First-principles data

crystal; space group; system; method; remark; result; lab value
Bi24CrSb7Te48; Cm; -; r2SCAN+rVV10; the magnetic order is undecided; magnetic moment 0.04 μB/atom; -
NaBO2 (sodium metaborate); R-3c; -; r2SCAN meta-GGA; -; magnetic moment 0.00 μB/atom; -
BaMg2O3; Immm; -; r2SCAN+U, scaled to measurement; -; r²SCAN+U emission energy Eem of Mn²⁺ 1.64 eV; -
As2Cs2Pt (130) surface; Cmcm; -; r2SCAN meta-GGA; may be polar; surface energy per unit area 0.31 J/m^2; -
Ba3Sc2O6; I4/mmm; -; r2SCAN+rVV10; -; "smallest separation ΔE_min to the next band for near-edge hole states 0.01 eV; minimum eigenvalue of the hole effective-mass tensor 1.07 m₀; energy separation between the VBM and the opposite-spin valence band edge 0.00 eV; splitting between the top two valence bands at the VBM 0.07 eV"; -
ZnSiF6 (zinc hexafluorosilicate); R-3; -; r2SCAN+rVV10; -; magnetic moment 0.00 μB/atom; -
Mo; Im-3m; dilute In solute; r2SCAN meta-GGA; -; "enthalpy of solution of In substituting for Mo 0.89 eV; enthalpy of solution of In substituting for Mo at the solubility limit 0.97 eV; volume change per In atom substituting for Mo 3.8 Å^3"; -
monoclinic silver(II) oxide; -; -; HSE06 hybrid DFT; -; atomic volume 14.0 Å³/atom; volume = 13.33 Å³/atom (diffraction)
Bi2O5Te; Aem2; -; r2SCAN+D4; -; magnetic moment 0.00 μB/atom; -
HfN2Ta; Pbcm; -; OFR2; -; "crystal density 14.63 g cm⁻³; N(EF) 0.30 per eV per atom"; -
NbTa2Te6 (0001) surface; P-31m; -; vdW-DF3-opt2; -; surface energy per unit area 0.21 J/m^2; -
ZnSb2O6; P42/mnm; -; HSE06 with spin-orbit coupling where it matters, at 300 K; -; n-type DOS effective mass md* at the HSE06 level 0.26 m₀; -
Ni3ScZn9 (021) surface; C2/m; spin polarisation off; r2SCAN meta-GGA; -; surface energy per unit area 1.38 J/m^2; -
Ga3InN4; Cm; -; r2SCAN+rVV10; -; "shear modulus 91 GPa; elastic modulus (E) 234 GPa"; -
MgMnO3 ilmenite; -; -; derived from the filling of voids (a learned potential's choice of filling); -; gravimetric capacity when filled with Li 103 mAh/g; -
Fe4Pt; I4/m; -; r2SCAN meta-GGA; -; "max. atomic moment 2.97 μB; μ0M 2.20 T; spin polarization ratio at the Fermi energy (absolute value) 54 %; E(lowest non-FM order) − E(FM) 126 meV per magnetic atom"; -
GeN4PbZn2; Pmn2_1; -; HSE06 hybrid DFT; -; atomic volume 12.8 Å³/atom; -
BiO12P3Pb3 (11-1) surface; Cc; -; r2SCAN meta-GGA; -; surface energy per unit area 0.57 J/m^2; -
GeHfMo; Pnma; -; DFT (PBEsol); -; "crystal density 11.47 g cm⁻³; energy above the lowest-energy combination of other phases -39 meV per atom; N(EF) 0.42 per eV per atom"; -
MgN2Nb; P6_3/mmc; -; r2SCAN meta-GGA; -; atomic volume 10.4 Å³/atom; -
Sb3Sc5 (011) surface; Pnma; -; the study of adsorption in BEEF-vdW (on RPBE's structures); -; BEEF-vdW ensemble uncertainty in the O adsorption energy 0.42 eV; -
As2Hg; P-3m1; -; r2SCAN+rVV10; -; "shear modulus 12 GPa; elastic modulus (E) 31 GPa"; -
CaIn6Sc; P4/mmm; -; r2SCAN meta-GGA; -; atomic volume 24.1 Å³/atom; -
Br2Gd2Se; R-3m; -; r2SCAN+D4; -; magnetic moment 0.00 μB/atom; -